GGA-PBE predicts that Fe2Pt3Co3 in P-4m2 has a volume of 13 A^3/atom.
PBE+D3(BJ) predicts that TiSn2S5Se in P3m1 (+1.5% [0001] uniaxial strain) has a volume of 22 A^3/atom.
SCC-DFTB (tight binding) gives 3C-Ag (+3% [110] uniaxial strain) a volume of 19 A^3/atom. Experimentally, unstrained Ag (Fm-3m) has a volume of 16.87 Å³/atom (diffraction).
PBE+D3(BJ) gives Sn4S5Se3 in P3m1 (under biaxial strain of -1% in the (0001) plane) a volume of 23 A^3/atom.
GGA-PBEsol predicts that Pb2SnTiO6 in P4mm has a volume of 13 A^3/atom.
PET-OMat-S+D3(BJ) (machine-learned potential) predicts that TaNbP2 in Imm2 (Imm2 configuration, 33% heteroatomic pairs) has a volume of 16 A^3/atom.
PET-OMat-S (machine-learned potential) predicts that Ni3Fe in I4/mmm has a volume of 11 A^3/atom. When Ni3Fe (Pm-3m) is measured, the volume is 11.14 Å³/atom (diffraction).
GGA-PBE gives GaY3N4 in P-43m a volume of 17 A^3/atom.
GGA-PBE gives SnBi2Te4 in I-4m2 (+1% [001] uniaxial strain) a volume of 36 A^3/atom.
CHGNet 0.3.0 (machine-learned potential) predicts that Si-I (P = 3 GPa) has a volume of 20 A^3/atom. Measurements on Si (Fd-3m) at ambient pressure find a volume of 20.02 Å³/atom (298 K, diffraction).
GGA-PBE gives TaCuRhCo in Pmmm (P = 7.5 GPa) a volume of 13 A^3/atom.
r²SCAN gives Co3TlN in Pm-3m (spins ferromagnetic) a volume of 12 A^3/atom.
GGA-PBEsol gives cubic ZnSe a volume of 22 A^3/atom. As measured, ZnSe (F-43m) has a volume of 22.76 Å³/atom (diffraction).
PET-OMat-S (machine-learned potential) predicts that ScMoN3 in P4mm has a volume of 13 A^3/atom.
PET-OMat-S (machine-learned potential) predicts that GeSi2C2Sn in Imm2 (+0.75% biaxial strain in the (010) plane) has a volume of 16 A^3/atom.
GGA-PBEsol predicts that Pt2GeSi in Pmc21 has a volume of 16 A^3/atom.
PBE+D3(BJ) gives VMoS2Se2 in P-6m2 a volume of 18 A^3/atom.
CHGNet 0.3.0 (machine-learned potential) gives GaAlP2 in P-4m2 a volume of 21 A^3/atom.
GGA-PBEsol predicts that Ag3SBr in R32 has a volume of 22 A^3/atom.
rev-vdW-DF2 predicts that Pb7GeO8 in Cm (under biaxial strain of +1% in the (001) plane) has a volume of 19 A^3/atom.
PBEsol+U predicts that Pb3ZrTi2O9 in Cmmm has a volume of 13 A^3/atom.
GGA-PBEsol predicts that Pt6ZnSn in P4/mmm has a volume of 15 A^3/atom.
SevenNet-l3i5 (machine-learned potential) gives CdCu2O3 in P3m1 a volume of 13 A^3/atom.
GFN1-xTB (tight binding) predicts that Al2PAs in R3m (+0.75% [11-20] uniaxial strain) has a volume of 22 A^3/atom.